When SrHI3O9 (P21/c) is calculated with hybrid DFT (HSE06), the formation energy is -0.81 eV per atom.

In the lab, ErCl3 (C2/m) shows a formation enthalpy of -998.7 kJ/mol (298 K). When ErCl3 (C2/m) is calculated with DFT-PBE, the formation energy is -2.33 eV per atom.

We ran optB86b-vdW on NdAlGe (I4_1md, No. 109) and found that its formation energy is -0.72 eV per atom.

Experiment gives VN (Fm-3m) a formation enthalpy of -217.2 kJ/mol (298 K). We ran LAK on rock-salt VN (Fm-3m) and found that its formation energy is -1.13 eV per atom.

When tetragonal silver indium sulfide is calculated with DFT-PBE, the formation energy is -0.44 eV per atom.

In experiments on InCl3 (C2/m), the formation enthalpy is -537 kJ/mol (298 K). We ran DFT-PBE on indium(III) chloride (InCl3) (C2/m, No. 12) and found that its formation energy is -1.16 eV per atom.

We ran optB88-vdW on Cs4Ge(P2Se6)2 (Pca21) and found that its formation energy is -0.58 eV per atom.

When YH2 (Fm-3m) is measured, the formation enthalpy is -225 kJ/mol. We ran rev-vdW-DF2 on delta-YH2 (Fm-3m) and found that its formation energy is -0.77 eV per atom.

Measurements on CaNb2O6 (Pbcn) find a formation enthalpy of -2664 kJ/mol (powder, 298.15 K). We ran vdW-DF2 on columbite calcium metaniobate and found that its formation energy is -3.25 eV per atom.

When CeSi (Pnma) is calculated with hybrid DFT (HSE06), the formation energy is -0.88 eV per atom.

Measurements on Ni2MnGa (Fm-3m) find a formation enthalpy of -119 kJ/mol (give or take 0.04, by high-temperature direct reaction calorimetry). When Ni2MnGa (Fm-3m, No. 225) is calculated with r2SCAN+rVV10, the formation energy is -0.39 eV per atom.

Measurements on CuP2 (P21/c) find a formation enthalpy of -121 kJ/mol, or -0.418 eV/atom (298.15 K). When copper diphosphide (CuP2) (P2_1/c, No. 14) is calculated with rVV10, the formation energy is -0.11 eV per atom.

Experimentally, CaSi2O5 (P-1) has a formation enthalpy of -2483 kJ/mol, or -3.217 eV per atom (by high-temperature oxide melt calorimetry). When monoclinic CaSi2O5 is calculated with B3LYP, the formation energy is -3.05 eV per atom.

In the lab, VO (Fm-3m) shows a formation enthalpy of -431.79 kJ/mol (NaCl type, 298.15 K, combustion calorimetry). We ran rVV10 on rock-salt vanadium monoxide (Fm-3m, No. 225) and found that its formation energy is -1.84 eV per atom.

As measured, CsOH (Cmcm) has a formation enthalpy of -406.7 kJ/mol (298 K). When cesium hydroxide (CsOH) (Cmc2_1, No. 36) is calculated with r2SCAN0, the formation energy is -1.40 eV per atom.

We ran PBE+D3 on CsErZnTe3 (Cmcm, No. 63) and found that its formation energy is -1.07 eV per atom.